Calculated properties

Calculations on RhBeAl in P4/nmm, #129 with r²SCAN yield a calculated density of 6.41 g/cm3, a cohesive energy of 4.92 eV per atom and a D(E_F) of 0.212 per eV per atom.
Calculations on NiRuTaTe2 in P1, #1 with r²SCAN+rVV10 yield an enthalpy of formation of -0.36 eV per atom.
With r²SCAN+rVV10, we obtain for RbTlSn2F6 in P1, #1 a shear modulus of 6 GPa and an E-modulus of 17 GPa.
Calculations on KCN in Imm2, #44 with PBE yield a cell volume per atom of 23.7 Å³/atom.
When VI3 (hexagonal, R-3) is measured, the density is 5140 kg/m³. Calculations on VI3 in P63/mcm, #193 with r²SCAN+U+rVV10 yield a calculated density of 5.00 g/cm3.
Calculations on Mg2Sb4Te5 in R-3m with PBE yield an enthalpy of formation of -0.35 eV per atom.
Calculations on CrNbN in P4/nmm (no spin) with r²SCAN yield a bulk elastic modulus of 299 GPa.
With r²SCAN, we obtain for Pb2InTaO6 in P21/c, #14 a cell volume per atom of 13.9 Å³/atom.
With r²SCAN, we obtain for RbAgCuF6 in C2/c, #15 a calculated density of 4.47 g/cm3, an energy above the lowest-energy combination of other phases of 5 meV per atom and a cohesive energy of 3.33 eV per atom.
With r²SCAN+rVV10, we obtain for K5Ti3O8 in P-1, #2 a calculated minimum direct energy gap of 1.75 eV.
With r²SCAN, we obtain for CaIr3Ge2 in P6/mmm a calculated density of 12.24 g/cm3, a cohesive energy of 5.76 eV per atom and a D(E_F) of 0.40 per eV per atom.
Calculations on GdRe4GeSi in Amm2, #38 with r²SCAN yield a shear modulus of 100 GPa and an E-modulus of 250 GPa.
With r²SCAN, we obtain for Pd3Pt3Sn2Si in P-62m a shear modulus of 49.6 GPa and an E-modulus of 136 GPa.
With PBE, we obtain for La2MoO5 in I4/m a cell volume per atom of 15.4 Å³/atom.
With r²SCAN+rVV10, we obtain for LiSnSe2 in R-3m, #166 a cell volume per atom of 21.8 Å³/atom.
In the lab, LiBO2 (P21/c) shows an optical gap of 7.56 eV (vacuum-UV transmission cutoff) and a density of 2.18 g/cm³. With HSE06, we obtain for LiBO2 in P-4m2, #115 a calculated minimum direct energy gap of 8.41 eV, a calculated density of 2.96 g/cm3 and an energy above the lowest-energy combination of other phases of 167 meV per atom.
Calculations on LaSiP3 in P21/c, #14 with r²SCAN yield an enthalpy of formation of -0.87 eV per atom.
Calculations on Ho3Ru7B2 in R-3m, #166 with PBE (remark: 4f moments left out) yield a net magnetic moment μ of 0.00 μB/atom.
Calculations on CuMn3Se4 in R3m with r²SCAN yield a largest local moment of 4.31 μB, a magnetisation μ_0M of 0.30 T, a magnitude of the spin polarization at the Fermi level of 88 % and an E(lowest non-FM order) − E(FM) of -71 meV per magnetic atom.
With PBE, we obtain for AgCrP2S6 in P2/c, #13 a largest local moment of 2.55 μB, a magnetisation μ_0M of 0.00 T and an E(lowest non-FM order) − E(FM) of -53 meV per magnetic atom.
Calculations on Zr5Bi3 in C2/c, #15 with PBE yield a net magnetic moment μ of 0.00 μB/atom.
Calculations on Na2BaO2 in C2/c, #15 with HSE06 yield a calculated minimum direct energy gap of 3.41 eV, a calculated density of 3.98 g/cm3 and an energy above the lowest-energy combination of other phases of 94 meV per atom.
With r²SCAN+U+rVV10, we obtain for Ca2MnO4 in I4/mmm, #139 a net magnetic moment μ of 0.00 μB/atom.
Calculations on Sr4Co2Fe2O11 in P2/m with r²SCAN+U yield a cell volume per atom of 12.1 Å³/atom.